{"formula": "FeNbO4", "sg": "Pnc2", "xc": "SevenNet-0 (machine-learned potential)", "remark": "not the ground state", "cell volume per atom [Å3/atom]": 11.4, "experiment": "FeNbO4 (P2/c): volume = 10.82 Å³/atom (diffraction)"}
{"formula": "RbCdSb", "sg": "P63/mmc", "xc": "MGGAC", "m_e* [m_e]": 0.10}